Calculations on TaNb₂VO₁₀ in Pm, no. 6 (+1% strain applied along the [010] axis) with r²SCAN yield a volume of 13.5 Å³ per atom.
With r2SCAN+D3(BJ), we obtain for LuYAl₂O₆ in Imm2, no. 44 a volume of 9.9 Å³ per atom.
With PET-OMat-S (machine-learned potential), we obtain for Na4SiO4 in P-1 a volume of 13.2 Å³ per atom. Measurements on it find a volume of 12.71 Å³/atom (diffraction).
With SevenNet-0 (machine-learned potential), we obtain for Ca₂SO in P4/mmm, no. 123 a volume of 19.2 Å³ per atom.
With GGA-PBEsol, we obtain for LiMnRhO₄ in Imma, no. 74 a volume of 10.1 Å³ per atom.
Calculations on Ge₅Si₂C₃ in R3m, no. 160 with GFN1-xTB (tight binding) yield a volume of 16.4 Å³ per atom.
Calculations on In6As5Sb in P3m1 (-3% biaxial strain in the (11-20) plane) with PET-OMat-S (machine-learned potential) yield a volume of 29.6 Å³ per atom.
Calculations on Ti₃B₂Si in P6₃/mmc, no. 194 with GGA-PBE yield a volume of 13.2 Å³ per atom.
With rev-vdW-DF2, we obtain for Te in Pm-3m, no. 221 (initial space group R-3m) a volume of 32.4 Å³ per atom. In the lab, Te (P3121) shows a volume of 33.94 Å³/atom (diffraction).
Calculations on Mg₃Zn₂O₅ in R-3m, no. 166 with rigid-ion Morse (force field) yield a volume of 9.3 Å³ per atom.
Calculations on 4H-SiC in P63mc (started as P63mc) with PBE+D3 yield a volume of 10.4 Å³ per atom. When SiC (24-layer polytype, R3m) is measured, the volume is 10.37 Å³/atom (diffraction).
Calculations on LiBeBi in P63/mmc with GGA-PBE yield a volume of 21.2 Å³ per atom.
With rev-vdW-DF2, we obtain for TiMo2WTe8 in Pmm2 a volume of 25.6 Å³ per atom.
With PET-OMat-S (machine-learned potential), we obtain for La3TiAl2O9 in P4/mmm a volume of 11.5 Å³ per atom.
Calculations on TaNbCN in P3m1, no. 156 (under biaxial strain of -2.4% in the (10-10) plane) with revPBE yield a volume of 13.7 Å³ per atom.
With PBE+U, we obtain for EuCoSn₃ in Cmmm, no. 65 a volume of 25.3 Å³ per atom.